Computed values

We ran rSCAN on ZrSi5C5Sn [P3m1] and found that its DOS within ~0.4 eV of EF is 0.174 states/eV per atom.

We ran MACE-MPA-0 (machine-learned potential) on ordered Ba₀.₅Sr₀.₅Zr₀.₅Ti₀.₅O₃ [#216] and found that its bulk modulus B0 is 158 GPa.

When Li₂CoAlF₇ [#74] is calculated with r2SCAN, the magnetic moment is 0.27 μB/atom.

When ordered In₀.₂₅Ga₀.₇₅Se₀.₇₅S₀.₂₅ [#156] (-2.4% biaxial strain in the (0001) plane) is calculated with HSE06@PBE, the calculated smallest direct gap is 2.064 eV.

In experiments on ScPt (Pm-3m), the volume is 17.45 Å³/atom (diffraction). We ran PBEsol on B2 ScPt and found that its volume is 17.4 A^3/atom.

When ZrSiC₂ [#187] is calculated with rSCAN, the DOS within ~0.2 eV of EF is 0.150 states/eV per atom.

We ran PBE on Tl₃AsSe₂S [#8] (+1.6% uniaxial strain along [001]) (remark: without LO-TO splitting) and found that its highest-frequency Γ mode without LO–TO splitting is 324 cm^-1.

When KSrLaTeO₆ [#216] is calculated with SevenNet-0 (machine-learned potential), the volume is 15.5 A^3/atom.

Measurements on NaNbO3 (Pbcm) find a band gap of 3.28 eV (approximate). When sodium metaniobate [#160] is calculated with PBE, the calculated Eg is 2.45 eV.

Measurements on GaN (P63mc) find a highest zone-centre phonon of 692 cm⁻¹ (300 K, inelastic x-ray scattering). When wurtzite gallium mononitride [#186] is calculated with GFN1-xTB (tight binding) (remark: without LO-TO splitting), the highest-frequency Γ mode without LO–TO splitting is 461 cm^-1.

We ran PBEsol on Hf₄CoIr₃Sb₄ [#215] (+3% uniaxial strain along [111], other dimensions held) and found that its harmonic average of the effective mass of holes over crystal directions is 0.318 mₑ, its energy relative to the unstrained structure is 14.12 meV/atom and its uniaxial normal stress (compression negative) is 7.433 GPa.

As measured, PbFCl (P4/nmm) at ambient pressure has an optical gap of 4.59 eV (single crystal, transmission edge). We ran GLLB-SC on matlockite (PbFCl) [#129] (at 2 GPa) and found that its calculated smallest direct gap is 5.889 eV.

We ran SevenNet-0 (machine-learned potential) on MnAgAl₄ [#139] and found that its volume is 17.0 A^3/atom.

We ran PBE on Ta₂Al₃C₄ [#194] and found that its volume is 11.3 A^3/atom.

We ran PBEsol on MnFe2Pd4Pt5 [Pmm2] and found that its magnetic moment is 1.09 μB/atom.

When ordered Hf₀.₂₅Ti₀.₇₅O₂ [#65] (+1.5% biaxial strain in the (010) plane) is calculated with PBE, the volume is 11.5 A^3/atom.

We ran r2SCAN on ordered Sn₀.₅GeSi₁.₅N₄ [#6] (at 5 GPa) and found that its average electron effective mass is 0.38 mₑ.

When C15b Be₅Au is calculated with PBEsol, the DOS within ~0.2 eV of EF is 0.154 states/eV per atom, the Voigt–Reuss–Hill shear modulus is 125.4 GPa, the Young's modulus (Voigt–Reuss–Hill average) is 292.5 GPa, the C11 is 327.7 GPa, the C12 is 55.39 GPa and the C44 is 118.7 GPa.

When K₅Sr₂As₃ [#139] is calculated with MACE-MPA-0 (machine-learned potential), the volume is 35.9 A^3/atom.

When SnSi4C5 [R3m] (+3% biaxial strain in the (0001) plane) is calculated with PBEsol, the average electron effective mass is 0.36 mₑ.

We ran MACE-MPA-0 (machine-learned potential) on MnCu₃ [#221] (remark: not the ground state) and found that its Voigt–Reuss–Hill shear modulus is 45.00 GPa, its Young's modulus (Voigt–Reuss–Hill average) is 120.5 GPa, its C11 is 148.8 GPa, its C12 is 113.2 GPa, its C44 is 82.06 GPa and its Voigt-Reuss-Hill Poisson ratio ν_VRH is 0.339.

When In4SbAs3 [P3m1] (+1.6% biaxial strain in the (0001) plane) is calculated with PBE, the energy relative to the unstrained structure is 4.502 meV/atom and the mean biaxial stress (tension positive) is 1.400 GPa.

We ran PBE on magnesium chromite [#36] (-1% uniaxial strain along [001]) and found that its average electron effective mass is 2.02 mₑ.

When GeSi3C3Sn [Pm] (-2.4% biaxial strain in the (010) plane) is calculated with PET-OMat-S (machine-learned potential), the energy relative to the unstrained structure is 14.91 meV/atom and the mean biaxial stress (tension positive) is -7.474 GPa.